* BaY2Mg3 in P4/mmm, tetragonal: r2SCAN absorption cross section per particle volume (C_abs/V) for a small sphere immersed in water, 400 to 700 nm 25 μm²/μm³, absorption cross section per particle volume (C_abs/V) for a small sphere immersed in water, 700 to 1350 nm 7.3 μm²/μm³
* CaPt5 in P6/mmm: r2SCAN Drude plasma frequency 5.02 eV, root mean square (RMS) electron velocity on the Fermi surface 5.86 ×10⁵ m/s, electrical resistivity times electron MFP 12.3 ×10⁻¹⁶ Ω m², ωp,min 4.72 eV, largest principal plasma frequency 5.56 eV, resistivity–mean free path product along the best axis 9.21 ×10⁻¹⁶ Ω m²
* AcCrRuO6 in C2, monoclinic: HSE06 calculated energy band gap 2.10 eV
* Au2TeS in Cm, monoclinic: r2SCAN+rVV10 stiffness matrix element C11 35.8 GPa, stiffness matrix element C12 17.0 GPa, stiffness matrix element C13 25.2 GPa, stiffness matrix element C22 107 GPa, stiffness matrix element C23 32.2 GPa, stiffness matrix element C33 47.4 GPa
* Cs2Zr7CI18 in R-3, rhombohedral: r2SCAN+rVV10 average partial charge on cesium by Bader partitioning 0.84 e, average partial charge on zirconium by Bader partitioning 1.68 e, average partial charge on carbon by Bader partitioning -2.54 e, average partial charge on iodine by Bader partitioning -0.61 e
* Hf2Pd3Zn2 in C2/m, monoclinic: r2SCAN compression modulus 132 GPa
* CsC6HO4Cl2·2H2O in P21/c, monoclinic: r2SCAN+rVV10 average volume per atom 12.3 Å3/atom; vs observed: volume = 13.11 Å³/atom (293 K, diffraction)
* Zr3Fe7Co2 in R-3m: r2SCAN with spin–orbit coupling magnetic anisotropy energy density -0.49 MJ/m³, MCA energy -0.057 meV per magnetic atom, spin contribution to the magnetization 1.17 T